First-principles data

- yttrium cobalt boride (YCo3B2) (P6/mmm, #191): vdW-DF2 net spin moment 0.00 μ_B/atom
- Gd2O3 (Ia-3): vdW-DF2 net spin moment 0.00 μ_B/atom
- Ti5Si3 (P63/mcm): optB88-vdW net spin moment 0.00 μ_B/atom
- inverse spinel Fe2TiO4 (Imma, #74): vdW-DF-cx net spin moment 0.03 μ_B/atom [expt.: Fe2TiO4 (spinel, Fd-3m): saturation moment per atom = 0.0514 μB]
- TiOBr (Pmmn, #59): r2SCAN+U+rVV10 (remark: in its own antiferromagnetic order) net spin moment 0.00 μ_B/atom
- EuIn2As2 (P63/mmc): HSEsol net spin moment 1.40 μ_B/atom [expt.: saturation moment per atom = 1.38 μB (single crystal, in a saturating field, 2 K, magnetization isotherm)]
- corundum-type V2O3 (R-3c, #167): DFT (PBEsol) net spin moment 0.44 μ_B/atom
- Co3Sn2S2 (R-3m): HSEsol net spin moment 0.43 μ_B/atom [expt.: saturation moment per atom = 0.1286 μB (single crystal, 2 K, SQUID magnetometry)]
- GdPdBi intermetallic (F-43m, #216): RPBE (remark: in its own antiferromagnetic order) net spin moment 0.00 μ_B/atom
- C15 HfZn2 (Fd-3m): optB86b-vdW net spin moment 0.22 μ_B/atom
- EuPO4 (P21/c): revPBE net spin moment 1.00 μ_B/atom
- C15 YFe2 (Fd-3m, #227): DFT-LDA net spin moment 0.86 μ_B/atom [expt.: saturation moment per atom = 0.967 μB (cubic, magnetization)]
- 3R-CuFeO2: BEEF-vdW (remark: in its own antiferromagnetic order) net spin moment 0.00 μ_B/atom [expt.: saturation moment per atom = 1.25 μB (delafossite, rhombohedral, powder, in a saturating field, 8 K, pulsed-field magnetization)]
- C16 Zr2Ni: revPBE net spin moment 0.00 μ_B/atom
- FeOCl (Pmmn, #59): BLYP (remark: it relaxed far from the starting structure; in its own antiferromagnetic order) net spin moment 0.00 μ_B/atom
- GdPd3 intermetallic (Pm-3m, #221): rVV10 (remark: in its own antiferromagnetic order) net spin moment 0.00 μ_B/atom [expt.: saturation moment per atom = 1.75 μB (cubic AuCu3 type, 1.8 K, isothermal magnetisation)]
- manganese oxide (Mn3O4) (I4_1/amd, #141): HSE06 hybrid DFT (remark: in its own antiferromagnetic order) net spin moment 0.00 μ_B/atom [expt.: saturation moment per atom = 0.264 μB (body-centred tetragonal, 0 K)]
- GdNi intermetallic (Cmcm, #63): HSEsol net spin moment 3.68 μ_B/atom [expt.: saturation moment per atom = 3.6 μB (orthorhombic CrB type, earlier magnetization measurement)]
- B2 ScIr: vdW-DF3-opt2 net spin moment 0.00 μ_B/atom
- cerium nitride (CeN) (Fm-3m, #225): r2SCAN+rVV10 net spin moment 0.33 μ_B/atom
- hexagonal Sc3In (P6_3/mmc, #194): DFT (PBE) net spin moment 0.36 μ_B/atom [expt.: saturation moment per atom = 0.03 μB]
- Y5Sn3 intermetallic (P6_3/mcm, #193): PBE+D3 net spin moment 0.00 μ_B/atom
- C15 ZrZn2: RPBE net spin moment 0.32 μ_B/atom [expt.: saturation moment per atom = 0.04 μB (0 K, sample A)]
- spinel ZnCr2S4: r2SCAN+D4 net spin moment 0.86 μ_B/atom [expt.: saturation moment per atom = 0.8571 μB (single crystal, in a saturating field, 1.5 K, pulsed-field magnetisation)]
- pyrite FeS2 (Pa-3, #205): optB88-vdW net spin moment 0.00 μ_B/atom
- rutile CrO2: DFT (PBEsol) net spin moment 0.67 μ_B/atom [expt.: saturation moment per atom = 0.677 μB]
- Er (P6_3/mmc, #194): LAK (remark: 4f moments left out) net spin moment 0.66 μ_B/atom [expt.: saturation moment per atom = 9.1 μB (0 K)]
- rock-salt MnS: r2SCANh (remark: in its own antiferromagnetic order) net spin moment 0.00 μ_B/atom
- cerium silicide (CeSi) (Pnma, #62): AM05 net spin moment 0.24 μ_B/atom [expt.: saturation moment per atom = 0.875 μB (orthorhombic FeB-type, single crystal)]
- α-MnMoO4 (C2/m, #12): r2SCAN+rVV10 (remark: in its own antiferromagnetic order) net spin moment 0.00 μ_B/atom
- cobalt titanium oxide (CoTiO3) (R-3, #148): r2SCANh (remark: in its own antiferromagnetic order) net spin moment 0.00 μ_B/atom
- C1b MnPtSn: r2SCAN+rVV10 net spin moment 1.31 μ_B/atom [expt.: saturation moment per atom = 1.17 μB (ground state)]